Computed values

Q: What does hybrid DFT (HSE06) give for Cs₃Ag₃As₂ (R3̄m)?
A: The elastic constant C44 is 8.08 GPa, the Poisson's ratio (Hill average) is 0.337, the longitudinal speed of sound in a polycrystal is 2.291 km/s, the transverse speed of sound in a polycrystal is 1.137 km/s and the elastic Debye temperature is 117.0 K.

Q: What does PET-MAD-S 1.6 (machine-learned potential) give for FrRb₂Br₃ (P3̄m1)?
A: The elastic constant C44 is 8.15 GPa, the Poisson's ratio (Hill average) is 0.303, the longitudinal speed of sound in a polycrystal is 2.111 km/s, the transverse speed of sound in a polycrystal is 1.121 km/s and the elastic Debye temperature is 104.8 K.

Task: estimate the SevenNet-l3i5 (machine-learned potential) result for SrTiO₃ (R3m).
Answer: elastic constant C44 25.02 GPa, Poisson's ratio (Hill average) 0.345, longitudinal speed of sound in a polycrystal 5.970 km/s, transverse speed of sound in a polycrystal 2.900 km/s and elastic Debye temperature 419.5 K
Experimentally, SrTiO3 (Pm-3m) has a Debye temperature of 515 K (from heat capacity below 9 K, on a single crystal). Experimentally, SrTiO3 (perovskite structure, Pm-3m) has a longitudinal speed of sound of 8.03 km/s (polycrystal). Experimentally, SrTiO3 (perovskite, Pm-3m) has a Poisson's ratio of 0.226 (298 K, Hill average of single-crystal elastic constants, ultrasonic pulse) and a transverse speed of sound of 4.778 km/s (298 K, Hill average of single-crystal elastic constants, ultrasonic pulse).

Q: What does MEAM (force field) give for Ti₃Ni₁₃ (P6̄m2)?
A: The elastic constant C44 is 74.21 GPa and the Poisson's ratio (Hill average) is 0.295.

Q: What does PET-MAD-S 1.6 (machine-learned potential) give for VW₃CN₃ (P3m1)?
A: The elastic constant C44 is 130.6 GPa, the Poisson's ratio (Hill average) is 0.280, the longitudinal speed of sound in a polycrystal is 6.205 km/s, the transverse speed of sound in a polycrystal is 3.430 km/s and the elastic Debye temperature is 530.0 K.

Q: What does PET-MAD-S 1.6 (machine-learned potential) give for CaY2Cu6 (P6/mmm)?
A: The elastic constant C44 is 28.62 GPa, the Poisson's ratio (Hill average) is 0.350, the longitudinal speed of sound in a polycrystal is 4.286 km/s, the transverse speed of sound in a polycrystal is 2.061 km/s and the elastic Debye temperature is 260.7 K.

Task: estimate the PET-OMat-S (machine-learned potential) result for Nb₈CuNi₃Al₁₂ (R3̄m).
Answer: elastic constant C44 103.4 GPa, highest zone-centre vibration of the computed cell 518.5 cm⁻¹, energy of mixing from Nb2CuAl3 and Nb2NiAl3 in the R-3m structure -1.793 meV/atom, Poisson's ratio (Hill average) 0.213, longitudinal speed of sound in a polycrystal 6.935 km/s and transverse speed of sound in a polycrystal 4.187 km/s

Q: What does PET-MAD-S 1.6 (machine-learned potential) give for BaGeAs2 (I-42d)?
A: The elastic constant C44 is 18.89 GPa, the Poisson's ratio (Hill average) is 0.304, the longitudinal speed of sound in a polycrystal is 3.663 km/s, the transverse speed of sound in a polycrystal is 1.942 km/s and the elastic Debye temperature is 211.5 K.

Q: What does PET-MAD-S 1.6 (machine-learned potential) give for LiBaAlF₆ (P312)?
A: The elastic constant C44 is 35.22 GPa, the Poisson's ratio (Hill average) is 0.318, the longitudinal speed of sound in a polycrystal is 4.845 km/s, the transverse speed of sound in a polycrystal is 2.503 km/s and the elastic Debye temperature is 346.1 K.

Task: estimate the r2SCAN+D3(BJ) result for Hf₂STe₃ (P3̄m1).
Answer: elastic constant C44 10.02 GPa and Poisson's ratio (Hill average) 0.215

Task: estimate the SevenNet-l3i5 (machine-learned potential) result for AlSiO₃ (P3̄1m).
Answer: elastic constant C44 42.55 GPa, highest zone-centre vibration of the computed cell 769.0 cm⁻¹, Poisson's ratio (Hill average) 0.254, longitudinal speed of sound in a polycrystal 8.405 km/s, transverse speed of sound in a polycrystal 4.827 km/s and elastic Debye temperature 711.4 K

Q: What does PBE0 give for RbCl₃ (R3̄m)?
A: The elastic constant C44 is 0.18 GPa.

Q: What does DFT (r2SCAN) give for CdZn3Se3Te (R3m)?
A: The elastic constant C44 is 20.60 GPa, the highest zone-centre vibration of the computed cell is 197.1 cm⁻¹, the Poisson's ratio (Hill average) is 0.316, the longitudinal speed of sound in a polycrystal is 4.030 km/s, the transverse speed of sound in a polycrystal is 2.091 km/s and the elastic Debye temperature is 236.8 K.

Q: What does MACE-MPA-0+D3(BJ) (machine-learned potential) give for Ca₂BiSbO₆ (R3̄)?
A: The elastic constant C44 is 55.62 GPa and the Poisson's ratio (Hill average) is 0.303.

Q: What does DFT (r2SCAN) give for Cs2InBr5 (P4/mmm)?
A: The elastic constant C44 is 4.21 GPa, the Poisson's ratio (Hill average) is 0.286, the longitudinal speed of sound in a polycrystal is 2.150 km/s, the transverse speed of sound in a polycrystal is 1.177 km/s and the elastic Debye temperature is 112.8 K.

Task: estimate the EAM (force field) result for PtPd₂Ni₄ (R3m).
Answer: elastic constant C44 48.46 GPa, Poisson's ratio (Hill average) 0.351, longitudinal speed of sound in a polycrystal 4.419 km/s, transverse speed of sound in a polycrystal 2.119 km/s and elastic Debye temperature 303.9 K

Q: What does MACE-MPA-0 (machine-learned potential) give for NiAu₄ (I4/m)?
A: The elastic constant C44 is 45.23 GPa, the Poisson's ratio (Hill average) is 0.412, the longitudinal speed of sound in a polycrystal is 3.240 km/s, the transverse speed of sound in a polycrystal is 1.254 km/s and the elastic Debye temperature is 165.9 K.

Q: What does MACE-MPA-0 (machine-learned potential) give for Mg₄Zn₃O₇ (R3m)?
A: The elastic constant C44 is 66.27 GPa and the Poisson's ratio (Hill average) is 0.283.

Q: What does MACE-MPA-0 (machine-learned potential) give for ScRhPtIn (I-4m2)?
A: The elastic constant C44 is 87.31 GPa, the Poisson's ratio (Hill average) is 0.329, the longitudinal speed of sound in a polycrystal is 4.612 km/s, the transverse speed of sound in a polycrystal is 2.331 km/s and the elastic Debye temperature is 301.1 K.

Q: What does PET-MAD-S 1.6 (machine-learned potential) give for Ti3Pd3SiGe2 (P-62m)?
A: The elastic constant C44 is 88.15 GPa, the highest zone-centre vibration of the computed cell is 365.3 cm⁻¹, the energy of mixing from TiPdGe and TiPdSi in the P-62m structure is -7.859 meV/atom, the Poisson's ratio (Hill average) is 0.297, the longitudinal speed of sound in a polycrystal is 5.790 km/s and the transverse speed of sound in a polycrystal is 3.113 km/s.

Task: estimate the MACE-MPA-0 (machine-learned potential) result for V₅RuFe₄ (P4/mmm).
Answer: elastic constant C44 73.30 GPa, Poisson's ratio (Hill average) 0.390, longitudinal speed of sound in a polycrystal 5.505 km/s, transverse speed of sound in a polycrystal 2.340 km/s and elastic Debye temperature 341.3 K

Task: estimate the PET-MAD-S 1.6 (machine-learned potential) result for YIr2P2 (P4/nmm).
Answer: elastic constant C44 78.02 GPa, Poisson's ratio (Hill average) 0.318, longitudinal speed of sound in a polycrystal 4.961 km/s, transverse speed of sound in a polycrystal 2.562 km/s and elastic Debye temperature 338.6 K

Q: What does MEAM (force field) give for Co₃Al₄ (R3m) (remark: doubtful: it relaxed to a cell whose proportions differ from the given one's by over 8%)?
A: The elastic constant C44 is 64.69 GPa, the Poisson's ratio (Hill average) is 0.327, the longitudinal speed of sound in a polycrystal is 6.295 km/s, the transverse speed of sound in a polycrystal is 3.191 km/s and the elastic Debye temperature is 446.1 K.

Q: What does DFT-PBEsol give for InGa₄As₂Sb₃ (I4̄m2)?
A: The elastic constant C44 is 36.54 GPa, the Poisson's ratio (Hill average) is 0.272, the Vickers hardness (empirical estimate) is 4.413 GPa, the longitudinal speed of sound in a polycrystal is 4.106 km/s, the transverse speed of sound in a polycrystal is 2.297 km/s and the elastic Debye temperature is 253.0 K.

Q: What does PET-MAD-S 1.6 (machine-learned potential) give for BaAg₂GaSn (P4/nmm)?
A: The elastic constant C44 is 24.55 GPa and the Poisson's ratio (Hill average) is 0.323.

Task: estimate the DFT-PBEsol result for Li₄IrO₄ (I4/m) (remark: not the ground state).
Answer: elastic constant C44 31.34 GPa, largest spin moment on one atom 1.377 μB, Poisson's ratio (Hill average) 0.319, longitudinal speed of sound in a polycrystal 4.150 km/s, transverse speed of sound in a polycrystal 2.138 km/s and elastic Debye temperature 327.4 K

Task: estimate the PBEsol+D3(BJ) result for Al₂TeSe₄ (I4/m).
Answer: elastic constant C44 24.47 GPa, Poisson's ratio (Hill average) 0.194, longitudinal speed of sound in a polycrystal 3.869 km/s, transverse speed of sound in a polycrystal 2.384 km/s and elastic Debye temperature 272.3 K

Q: What does DFT-PBEsol give for ScHfRuCo (F-43m)?
A: The elastic constant C44 is 69.06 GPa, the Poisson's ratio (Hill average) is 0.304, the longitudinal speed of sound in a polycrystal is 5.186 km/s, the transverse speed of sound in a polycrystal is 2.750 km/s and the elastic Debye temperature is 366.7 K.

Task: estimate the PET-OMat-S (machine-learned potential) result for Hf₄Zr₂TiN₇ (R3m).
Answer: elastic constant C44 169.2 GPa and Poisson's ratio (Hill average) 0.256

Q: What does SevenNet-0 (machine-learned potential) give for Ta₂WMoP₄ (P6̄m2)?
A: The elastic constant C44 is 93.81 GPa, the Poisson's ratio (Hill average) is 0.364, the longitudinal speed of sound in a polycrystal is 5.215 km/s, the transverse speed of sound in a polycrystal is 2.409 km/s and the elastic Debye temperature is 326.5 K.

Q: What does SevenNet-0+D3(BJ) (machine-learned potential) give for Ca₂HFCl₂ (P4̄m2)?
A: The elastic constant C44 is 35.55 GPa, the Poisson's ratio (Hill average) is 0.285, the longitudinal speed of sound in a polycrystal is 5.829 km/s, the transverse speed of sound in a polycrystal is 3.196 km/s and the elastic Debye temperature is 415.2 K.

Q: What does SevenNet-l3i5 (machine-learned potential) give for Ba2Zn (I4/mcm)?
A: The elastic constant C44 is 6.36 GPa, the Poisson's ratio (Hill average) is 0.313, the longitudinal speed of sound in a polycrystal is 2.570 km/s, the transverse speed of sound in a polycrystal is 1.342 km/s and the elastic Debye temperature is 127.3 K.